First-principles data

compound & space group & system & theory & remark & result & experimental value \\
\hline
AlInSi2S6 & Cm, monoclinic & [100] axis strained uniaxially by +2.4% & MACE-MPA-0+D3(BJ) (machine-learned potential) & - & min. optical phonon freq. at Γ (imag. as negative) 49.72 cm-1 & - \\
ZrMo3C2N2 & Pmmm, orthorhombic & - & PET-OMAD-S (machine-learned potential) & - & volume per atom 10.5 Å³ per atom & - \\
Ti3S2Se3Te & P3m1 & - & rVV10 & - & min. optical phonon freq. at Γ (imag. as negative) 23.29 cm-1 & - \\
Zn2OS & I-42d, tetragonal & -3.6% (100) biaxial strain, out-of-plane dimension fixed & r2SCAN meta-GGA & doubtful: two programs disagree under PBEsol & energy relative to the unstrained structure 30.66 meV/atom & - \\
Pd2AuIn2 & P3m1, trigonal & - & PET-OMat-S (machine-learned potential) & without LO-TO splitting & ω_max(Γ) 189 cm-1 & - \\
NbReS3Se & P3m1, trigonal & - & HSE06+D3(BJ) & - & heat of formation -0.82 eV per atom & - \\
Al2Sn2Se3S & Fmm2, orthorhombic & [010] axis strained uniaxially by -1.5% & LAK & - & density of states within about 0.2 eV of the Fermi energy 0.241 states/eV per atom & - \\
AuNa2Ag & I-4m2, tetragonal & - & PET-MAD-S 1.6 (machine-learned potential) & - & volume per atom 20.1 Å³ per atom & - \\
lanthanum orthoniobate & I41/a, tetragonal & [001] axis strained uniaxially by +1.5% & HSE06 hybrid DFT & - & theoretical band-gap energy 5.78 eV & unstrained LaNbO4 (monoclinic fergusonite, C2/c): band gap 4.35 eV (powder, UV-vis diffuse reflectance) \\
Cu3Sn & P63/mmc & -1% biaxial strain in the (0001) plane & r2SCAN meta-GGA & - & lattice parameter a 5.481 Å; c-axis length 4.277 Å; density ρ 9.232 g cm⁻³; mean distance to the closest neighbouring atom 2.602 Å; shortest bond length from Cu to its first coordination sphere 2.562 Å; maximum distance from Cu to its first-shell neighbors 2.919 Å & unstrained Cu3Sn (phase not stated): density 8.9 g/cm³ (298 K) \\
germanium oxide & Pna21, orthorhombic & [100] axis strained uniaxially by +0.5% & r2SCAN meta-GGA & - & volume per atom 15.5 Å³ per atom & unstrained GeO2 (P42/mnm): volume 9.20 Å³/atom (diffraction) \\
PbSi2 & P2/m & - & DFT-LDA & - & volume per atom 24.5 Å³ per atom & - \\